Computed values

Calculations on a neutral N-site vacancy (VN) in BaCeN2 (P63/mmc, No. 194) (32-atom host supercell) with DD-r2SCANH (remark: doubtful: the moment doesn't fit the electron count, so bands are partly filled on this k-mesh) yield a computed maximum gap around the Fermi energy of 0.424 eV, a computed HOMO-LUMO gap of 0.000 eV, a total magnetization of the cell of 0.500 μ_B and a highest spin magnetic moment among all atomic sites of 0.064 μ_B.

Calculations on substitutional Lu on the La site (LuLa) in LaCN2F (Cmcm, No. 63) (1 of 6 replaced) with HSE yield a computed maximum gap around the Fermi energy of 3.975 eV and a computed HOMO-LUMO gap of 3.975 eV.

Calculations on substitutional Cl on the F site (ClF) in LiOsF6 (R-3, No. 148) (16.7% Cl doping) with r2SCAN+rVV10 yield a computed maximum gap around the Fermi energy of 1.557 eV and a computed HOMO-LUMO gap of 1.557 eV.

Calculations on a neutral O-site vacancy (VO) (site 3 of 3) in lanthanum indium oxide (LaInO3) (P21/m, No. 11) (30-atom host supercell) with HSE yield a computed maximum gap around the Fermi energy of 2.628 eV and a computed HOMO-LUMO gap of 2.628 eV.

With r2SCAN+D3(BJ), we obtain for Zn8BS9 (R3m, No. 160) (dopants far apart) a computed maximum gap around the Fermi energy of 2.714 eV and a computed HOMO-LUMO gap of 0.000 eV.

With HLE16, we obtain for TiSn4S7Se3 (P3m1, No. 156) a computed maximum gap around the Fermi energy of 0.419 eV and a computed HOMO-LUMO gap of 0.419 eV.

In the lab, undoped PbS (phase not stated) shows a band gap of 0.41 eV (direct, bulk). With HSE, we obtain for substitutional Bi on the Pb site (BiPb) in lead monosulfide (PbS) (P63/mmc, No. 194) (1 of 18 replaced) a computed maximum gap around the Fermi energy of 0.325 eV and a computed HOMO-LUMO gap of 0.000 eV.

Calculations on substitutional La on the Sr site (LaSr) in Ba2SrCl6 (Immm, No. 71) (1 of 4 replaced) with HISS yield a computed maximum gap around the Fermi energy of 5.913 eV, a computed HOMO-LUMO gap of 1.278 eV, a total magnetization of the cell of 1 μ_B and a highest spin magnetic moment among all atomic sites of 0.479 μ_B.

With TASK, we obtain for a neutral native Mo interstitial (Mo_i) in Y2SiMoO8 (C2, No. 5) (24-atom host supercell) a computed maximum gap around the Fermi energy of 1.467 eV and a computed HOMO-LUMO gap of 0.202 eV.

As measured, undoped Zn3WN4 (Pmn21) has a band gap of 4.0 eV (powder, diffuse reflectance). Calculations on substitutional Ta on the W site (TaW) in wurtzite-derived Zn3WN4 (1 of 4 replaced) with GAM yield a computed maximum gap around the Fermi energy of 2.652 eV and a computed HOMO-LUMO gap of 0.000 eV.

Calculations on a neutral Ar interstitial in Na2ZrF6 (P-31m) (27-atom cell) with HSE yield a computed maximum gap around the Fermi energy of 8.754 eV and a computed HOMO-LUMO gap of 8.754 eV.

With HSE, we obtain for La3FeAl2O9 (P-3m1, No. 164) (remark: doubtful) a computed maximum gap around the Fermi energy of 3.606 eV.